Ga3Sb3N4As2 [Cm], lattice fixed to that of Ga3Al3N4As2
functional: WC
N(E) within ~0.4 eV of EF: 0.147 states/eV per atom

C54 TiSi2 [Fddd], +1.5% biaxial strain in the (010) plane
functional: GGA-PBE
longest Ti–neighbour distance in the first coordination sphere: 2.786 Å
strain perpendicular to the (010) plane: -0.242 %

H4MnO2BrCl [Cm]
functional: GGA-PBE
remark: doubtful
average electron effective mass: 2.55 m_e

ordered MgS0.5Se0.5 [P3m1]
functional: GGA-PBEsol
calculated lowest direct band-gap energy E_dir: 2.525 eV

InAl2Sb3 [P3m1]
functional: GW (G₀W₀@PBE)
calculated lowest direct band-gap energy E_dir: 1.346 eV

Au2MgSiS4 [I-42m], pressurized to 4 GPa
functional: r²SCAN
lattice constant a: 5.444 Å
cell length c: 10.94 Å
ρ: 5.885 g/cm3
mean nearest-neighbour distance: 2.244 Å
Mg-site bond length averaged over the 4 nearest neighbours: 2.436 Å

V6FeNi [Pm-3]
functional: DFT-LDA
N(E) within ~0.2 eV of EF: 0.857 states/eV per atom

LaSnAlTiO6 [F-43m]
functional: AM05
average electron effective mass: 1.39 m_e

cubic GeTe [Fm-3m]
functional: HSE
calculated band-gap energy: 0.7 eV
experiment: GeTe (R3m): optical gap 0.5 eV

Na4PbO4 (sodium orthoplumbate) [P-1]
functional: GGA-PBE
average electron effective mass: 0.38 m_e

SnBi2Se4, nanosheet
functional: r²SCAN+rVV10
remark: doubtful
ionisation energy: 5.1 eV

wurtzite boron monophosphide [P63mc]
functional: HSE03
calculated band-gap energy: 1.6 eV
experiment: BP (zinc blende, F-43m): band gap 2.0 eV

TiMoSe2S2 [P-6m2]
functional: PBE+D3(BJ)
formation energy from the elements: -1.0 eV/atom

SiO2 (silicon(IV) oxide) [Pccn]
functional: optB88-vdW
average electron effective mass: 0.54 m_e
experiment: SiO2 (amorphous): electron mass 0.5 m_e (film, tunnelling effective mass, thermally grown thin oxide, Fowler-Nordheim tunnelling)

TaTiAl2 [I4/mmm]
functional: PBE+SOC
N(E) within ~0.2 eV of EF: 0.645 states/eV per atom
mean carrier speed at the Fermi energy: 3.697 10⁵ m/s

YGa2 [P6/mmm], -1.5% uniaxial strain along [0001]
functional: DFT-LDA
N(E) within ~0.2 eV of EF: 0.483 states/eV per atom
mean carrier speed at the Fermi energy: 5.743 10⁵ m/s
strain energy per atom: 0.991 meV atom⁻¹
uniaxial tensile stress (negative in compression): -0.637 GPa

AsSbSe2Te [R3m]
functional: PBE+D3(BJ)
remark: doubtful: the gap is so narrow that the bands may be inverted
average electron effective mass: 0.19 m_e

Ga2AlPAs2 [Imm2], -0.5% biaxial strain in the (001) plane
functional: RPBE
directionally averaged hole effective mass (harmonic mean): 0.161 m_e
strain energy per atom: 0.415 meV atom⁻¹
average in-plane stress (tensile positive): -0.558 GPa

ordered Ga0.5Al0.5P [F-43m]
functional: GGA-PBE
formation energy from the elements: -0.5 eV/atom

Ag2MnI6O18 [P3]
functional: r²SCAN
largest single-site spin moment (m_max): 2.880 μ_B

AuSbO2 [P4mm]
functional: GGA-PBE
remark: without LO-TO splitting
highest Γ-point phonon frequency: 431 cm^-1

ordered ZnSn0.5Ge0.5O3 [R3], (0001)-plane biaxial strain: -0.8%
functional: vdW-DF-cx
remark: doubtful
directionally averaged hole effective mass (harmonic mean): 2.268 m_e

ordered LiNb0.5Ta0.5Se3 [R-3], lattice fixed to that of Li2NbBiSe6
functional: GGA-PBEsol
calculated band-gap energy: 0.0 eV

β-LiAsSe2
functional: GGA-PBEsol
average volume per atom: 21 Å3/atom
experiment: volume 21.74 Å³/atom (100 K, diffraction)